Computed values

Q: What does DFT-HSE06 give for a (010)-oriented AlGaSSe2 surface [Cc] (17.2 Å film)?
A: The ⟨dNN⟩ is 2.279 angstrom, the separation of the film's two opposite outermost atomic planes is 15.90 angstrom and the min. internuclear distance is 2.187 angstrom.

Q: What does DFT-HSE06 give for a (010)-oriented AlGa3InSb5 surface [Cm] (4.4 Å film)?
A: The calculated direct band gap is 1.831 eV.

Q: What does EAM (force field) give for AlAg3Au4 [P4/mmm] (remark: doubtful: it relaxed to a cell whose proportions differ from the given one's by over 8%)?
A: The cell volume per atom is 16.8 Å³/atom.

Q: What does WC give for the (11-20) surface of La2AsSb [P63/mmc] (8.8 Å film) (remark: doubtful: it includes the strain energy of another functional's geometry)?
A: The surface energy per unit area is 0.96 J m⁻².

Q: What does HISS give for a (100)-oriented PdMg2 surface [I4/mcm] (9.5 Å film)?
A: The mean density of states in a window of roughly ±0.2 eV centred on EF is 0.355 states/eV per atom.

Q: What does r2SCAN+rVV10 give for a (11-20)-oriented Sn2CdMgK4 surface [P-6m2] (5.2 Å film)?
A: The EA is 2.08 eV.

Task: estimate the r2SCAN+rVV10 result for neutral Mn on the Ta site (Mn(Ta)) in Pt2MnTa [P4/mmm] (32-atom cell, from the pure elements).
Answer: energy of formation -0.32 eV

Task: estimate the PBEsol+DMFT result for NiAl4 [C2/m].
Answer: maximum dynamically screened moment of a d shell in the paramagnetic state 0.016 μ_B, largest instantaneous d-shell magnetic moment 0.939 μ_B and effective mass enhancement 1.030

Q: What does BEEF-vdW give for In4CuMn3 [I4/mmm] (remark: not the ground state)?
A: The E_form is 0.18 eV/atom.

Q: What does r2SCAN+rVV10 give for a (11-20)-oriented wurtsalt ZrZnN2 surface (6.5 Å film)?
A: The surface energy per unit area is 1.78 J m⁻².

Task: estimate the DFT-r2SCAN result for a neutral Ta-on-V antisite in TaNb2VN4 [P-6m2] (32-atom cell).
Answer: average nearest-neighbor outward relaxation at the defect site 0.030 angstrom and maximum atomic displacement in the host lattice 0.046 angstrom

Task: estimate the DFT-HSE06 result for NbBiO4 [C2/c].
Answer: min. internuclear distance 1.866 angstrom

Task: estimate the DFT-HSE06 result for a Pd substitutional on Ta (Pd(Ta)) in rhombohedral double perovskite TaBiBa2O6 (1 in 4) (remark: doubtful).
Answer: calculated largest Eg near the Fermi energy 0.472 eV
Experiment gives TaBiBa2O6 (R-3) a band gap of 3.2 eV (film, 40 nm, optical absorption).

Q: What does DFT (LDA) give for Ge2Mg2Se3Te [Cm] (remark: doubtful: it includes the strain energy of another functional's geometry)?
A: The E_form is -0.64 eV/atom.

Q: What does DFT-HSE06 give for a (001)-oriented Ir2Y5 surface [C2/c] (3.5 Å film)?
A: The calculated band gap is 0.00 eV.

Task: estimate the r2SCAN+D3(BJ) result for a neutral Se-on-Sn antisite (site 2 of 2) in TaSn3Se8 [P-3m1] (36-atom cell).
Answer: mean density of states in a window of roughly ±0.4 eV centred on EF 0.215 states/eV per atom